First-principles data

[GGA-PBE] tetragonal Sr2TiSnO6 (P4/mmm) (remark: without LO-TO splitting): highest phonon wavenumber at q = 0 (without LO–TO splitting) = 764 cm-1
[GGA-PBE] SnPtSe4, two-dimensional crystal, -1.2% uniaxial strain in its plane, at right angles to a shortest lattice vector (remark: without LO-TO splitting): highest phonon wavenumber at q = 0 (without LO–TO splitting) = 230 cm-1
[SevenNet-l3i5 (machine-learned potential)] rhombohedral ordered Sn0.5Ge0.5InO3 (R3) (remark: without LO-TO splitting): highest phonon wavenumber at q = 0 (without LO–TO splitting) = 578 cm-1
[r2SCAN+rVV10] AlN (remark: without LO-TO splitting): highest phonon wavenumber at q = 0 (without LO–TO splitting) = 745 cm-1 [experiment: AlN (F-43m): highest zone-centre phonon 646 cm⁻¹ (film, infrared spectroscopic ellipsometry)]
[GFN1-xTB (tight binding)] MoS2, two-dimensional crystal, +1.6% biaxial strain in its plane (remark: without LO-TO splitting): highest phonon wavenumber at q = 0 (without LO–TO splitting) = 400 cm-1
[MACE-MPA-0 (machine-learned potential)] cubic Ce3Ga (Pm-3m), at 2 GPa (remark: without LO-TO splitting): highest phonon wavenumber at q = 0 (without LO–TO splitting) = 118 cm-1
[PET-OMat-S (machine-learned potential)] orthorhombic Ru2CoCu (Pmm2) (remark: without LO-TO splitting): highest phonon wavenumber at q = 0 (without LO–TO splitting) = 257 cm-1
[CHGNet 0.3.0 (machine-learned potential)] orthorhombic HfVO4 (Pmn2_1) (remark: without LO-TO splitting): highest phonon wavenumber at q = 0 (without LO–TO splitting) = 588 cm-1
[MACE-MPA-0+D3(BJ) (machine-learned potential)] tetragonal SrTi2SnO6 (P4/mmm) (remark: without LO-TO splitting): highest phonon wavenumber at q = 0 (without LO–TO splitting) = 760 cm-1
[rVV10] trigonal Ge2In2O5 (P-3m1) (remark: without LO-TO splitting): highest phonon wavenumber at q = 0 (without LO–TO splitting) = 463 cm-1
[SevenNet-l3i5 (machine-learned potential)] hexagonal Ta2Mo3C5 (P-6m2) (remark: without LO-TO splitting): highest phonon wavenumber at q = 0 (without LO–TO splitting) = 692 cm-1
[Tersoff (force field)] trigonal ordered Ge0.625Si0.375 (P3m1), +2.4% uniaxial strain along [1-100] (remark: without LO-TO splitting): highest phonon wavenumber at q = 0 (without LO–TO splitting) = 493 cm-1
[SevenNet-0 (machine-learned potential)] monoclinic NbAsP (Cm) (remark: without LO-TO splitting): highest phonon wavenumber at q = 0 (without LO–TO splitting) = 364 cm-1
[MACE-MPA-0 (machine-learned potential)] trigonal Mo2Ti2CN3 (P3m1) (remark: without LO-TO splitting): highest phonon wavenumber at q = 0 (without LO–TO splitting) = 552 cm-1
[GGA-PBEsol] GeSi4C5 (I-4), on the lattice of SnSi4C5 (remark: without LO-TO splitting): highest phonon wavenumber at q = 0 (without LO–TO splitting) = 786 cm-1
[MACE-MPA-0 (machine-learned potential)] hexagonal Pt2Si3 (P6_3/mmc), -1.5% biaxial strain in the (0001) plane (remark: without LO-TO splitting): highest phonon wavenumber at q = 0 (without LO–TO splitting) = 341 cm-1
[GFN1-xTB (tight binding)] trigonal Ge5C3 (P3m1) (remark: doubtful: this method may have relaxed the cell to another structure than the given one; without LO-TO splitting): highest phonon wavenumber at q = 0 (without LO–TO splitting) = 922 cm-1
[r²SCAN] rhombohedral IrCo3Si4 (R3), +2% uniaxial strain along [0001] (remark: without LO-TO splitting): highest phonon wavenumber at q = 0 (without LO–TO splitting) = 422 cm-1
[SevenNet-l3i5 (machine-learned potential)] cubic Pb2AuTaO6 (Fm-3m) (remark: without LO-TO splitting): highest phonon wavenumber at q = 0 (without LO–TO splitting) = 751 cm-1
[GGA-PBEsol] hexagonal CdTe (P6_3mc), -0.8% biaxial strain in the (0001) plane (remark: without LO-TO splitting): highest phonon wavenumber at q = 0 (without LO–TO splitting) = 146 cm-1 [experiment: unstrained CdTe (F-43m): highest zone-centre phonon 141 cm⁻¹ (Raman scattering)]
[GGA-PBEsol] orthorhombic TiNbSi2 (Cmmm) (remark: without LO-TO splitting): highest phonon wavenumber at q = 0 (without LO–TO splitting) = 383 cm-1
[MACE-MPA-0 (machine-learned potential)] rhombohedral LuAl3O6 (R3) (remark: without LO-TO splitting): highest phonon wavenumber at q = 0 (without LO–TO splitting) = 713 cm-1
[SevenNet-0 (machine-learned potential)] orthorhombic NbWO5 (Pmmm) (remark: without LO-TO splitting): highest phonon wavenumber at q = 0 (without LO–TO splitting) = 650 cm-1
[SevenNet-l3i5 (machine-learned potential)] monoclinic ordered Mg1.5Zn1.5WN4 (Pm) (remark: without LO-TO splitting): highest phonon wavenumber at q = 0 (without LO–TO splitting) = 835 cm-1